First-principles data

Cd<sub>2</sub>SeTe (P3m1), (11-20) surface, 6.8 Å film | PBE | electron affinity (EA): 3.95 eV
LiBiSeTe (Pmn2<sub>1</sub>), (100) surface, 4.5 Å film | optB88-vdW | electron affinity (EA): 3.74 eV
rock-salt SrSe (Fm-3m), (110) surface, 6.6 Å film | LDA | electron affinity (EA): 3.01 eV; vs experiment: SrSe (Fm-3m): electron affinity 1.77 eV (temperature dependence of conductivity and thermionic emission)
Ga<sub>2</sub>Al<sub>3</sub>As<sub>5</sub> (Cm), (11-20) surface, 8.0 Å film | HSE06 | electron affinity (EA): 3.88 eV
InGaSe<sub>2</sub> (Pm), nanosheet, 1 layer | LDA | electron affinity (EA): 4.45 eV
Al<sub>2</sub>SeS (R3m), nanosheet, 4 layers | PBE+D3 (remark: doubtful) | electron affinity (EA): 4.13 eV
Sc<sub>3</sub>InN<sub>4</sub> (R-3m), (11-20) surface, 8.1 Å film | LDA | electron affinity (EA): 3.60 eV
Pb<sub>3</sub>Sn<sub>2</sub>S<sub>2</sub>Se<sub>3</sub> (R-3m), (11-20) surface, 4.3 Å film | PBE | electron affinity (EA): 3.31 eV